Calculated properties

DFT (PBE) run on CuAlTe2 (P3m1, no. 156), -2% biaxial strain in the (0001) plane finished: computed energy gap = 0.0 eV [observed: unstrained CuAlTe2 (I-42d): band gap = 2.06 eV]
WC run on CoPt4Ni3Si8 (Pm, no. 6), +2.4% uniaxial strain along [001], other dimensions held finished: DOS within ~0.4 eV of E_F = 0.297 states/eV per atom
r²SCAN+rVV10 run on Sn2SiC (P-6m2, no. 187) finished: computed energy gap = 0.0 eV
DFT (PBE) run on Ta5NbN6 (Imm2, no. 44), -0.8% biaxial strain in the (001) plane finished: largest Nb–ligand distance in the first coordination shell = 2.067 angstrom, strain along the (001) plane normal = 0.564 %
DFT (PBEsol) run on PtAgCuAl (Pmmm, no. 47), +2% biaxial strain in the (001) plane, other dimensions held (remark: doubtful) finished: average in-plane stress (σ_xx + σ_yy)/2 (tensile > 0) = 6.899 GPa
DFT (r2SCAN) run on Ba2FeNbO6 (P4/mmm, no. 123) (remark: not the ground state) finished: DOS within ~0.2 eV of E_F = 0.133 states/eV per atom, electron spin polarization in an energy window around E_F = -47.34 %, maximum site-projected spin moment = 3.998 Bohr magnetons
GW (G₀W₀@PBE) run on Al2PAs (P-4m2, no. 115), on the lattice of Ga2PAs finished: computed energy gap = 2.1 eV
DFT (PBE) run on Bi2SbS3 (P-3m1, no. 164), at 1.5 GPa (remark: doubtful) finished: electronic density of states at the Fermi level N(E_F) = 0.570 states/eV per atom
PBE+D3 run on ZnSiN2 (P3m1, no. 156), +1.2% biaxial strain in the (0001) plane finished: strain energy = 3.531 meV atom⁻¹, average in-plane stress (σ_xx + σ_yy)/2 (tensile > 0) = 4.468 GPa
DFT (LDA) run on ScAlN2 (P-6m2, no. 187), +1.5% shear strain between [1-100] and [0001] finished: softest optical mode frequency at q = 0 (negative if unstable) = -49.36 cm^-1, orientationally averaged electronic relative permittivity ε_r,∞ = 6.264
DFT (PBEsol) run on NaLiTe2 (P63/mmc, no. 194), at 1.5 GPa finished: unit cell dimension a = 4.638 angstrom, lattice constant c = 11.49 angstrom, calculated density = 4.425 g/cm^3, average nearest-neighbor distance ⟨d_NN⟩ = 2.911 angstrom, mean distance between the sodium site and the 6 closest atoms = 3.060 angstrom
DFT (PBE) run on Cu finished: DOS within ~0.2 eV of E_F = 0.304 states/eV per atom, mean carrier speed at the Fermi energy = 10.91 10⁵ m/s